Task: estimate the GGA-PBEsol result for ordered Hf0.5Zr0.5N (P4mm, No. 99) ((001)-plane biaxial strain: +1%) (remark: doubtful).
Answer: energy relative to the unstrained cell 4.571 meV/atom

Task: estimate the GGA-PBEsol result for AgNbS3 (R3c, No. 161) (uniaxial strain ε = +1.2% along [1-100]).
Answer: volume 20 Å³ per atom

Q: What does PET-OMat-S (machine-learned potential) give for cubic KTaO3 (uniaxial strain ε = -3% along [111])?
A: The volume is 13 Å³ per atom.
Experiment gives unstrained KTaO3 (Pm-3m) a volume of 12.69 Å³/atom (298 K, diffraction).

Task: estimate the GGA-PBEsol result for ordered Hf0.5Ti0.5N (C2, No. 5) ((001)-plane biaxial strain: +1.2%).
Answer: density of states within about 0.4 eV of the Fermi level 0.391 states/eV per atom, energy relative to the unstrained cell 4.588 meV/atom and mean in-plane stress, positive in tension 5.870 GPa

Q: What does DFT-LDA give for Mg6S3Te2Se (P31m, No. 157) ((0001)-plane biaxial strain: +1%)?
A: The calculated smallest direct gap is 1.940 eV.

Q: What does SevenNet-l3i5 (machine-learned potential) give for TiSn3S8 (R-3m)?
A: The elastic constant C44 is 18.76 GPa, the Poisson's ratio (Hill average) is 0.272, the longitudinal speed of sound in a polycrystal is 4.078 km/s, the transverse speed of sound in a polycrystal is 2.282 km/s and the elastic Debye temperature is 264.0 K.

Task: estimate the GGA-PBEsol result for Cu2CoSnSe4 (I-42m, No. 121) (+2.4% (110) biaxial strain, out-of-plane dimension fixed).
Answer: density of states within about 0.2 eV of the Fermi level 0.483 states/eV per atom, spin polarisation near the Fermi level -35.70 %, largest spin moment on one atom 1.858 μB, energy relative to the unstrained cell 10.15 meV/atom and mean in-plane stress, positive in tension 3.295 GPa

Q: What does r²SCAN give for Co3Zn2O8 (P63mc) (-0.5% biaxial strain in the (0001) plane)?
A: The volume is 10 Å³ per atom.

Q: What does EAM (force field) give for bcc Fe (Im-3m, No. 229) ((001)-plane biaxial strain: -1%)?
A: The volume is 12 Å³ per atom.
As measured, unstrained Fe (Im-3m) has a volume of 11.77 Å³/atom (300 K, diffraction).

Q: What does GGA-PBE give for GaAlO3 (R-3, No. 148) ((0001)-plane biaxial strain: -0.8%)?
A: The energy relative to the unstrained cell is 1.850 meV/atom and the mean in-plane stress, positive in tension is -3.999 GPa.

Task: estimate the LDA+U result for CuTlC2O6 (R-3, No. 148).
Answer: net magnetic moment 0.0 μB per atom

Task: estimate the r²SCAN result for CsFeS2 (Immm) (+1.5% uniaxial strain along [010]).
Answer: largest spin moment on one atom 3.272 μB, energy relative to the unstrained cell 0.762 meV/atom and uniaxial stress, positive in tension 0.527 GPa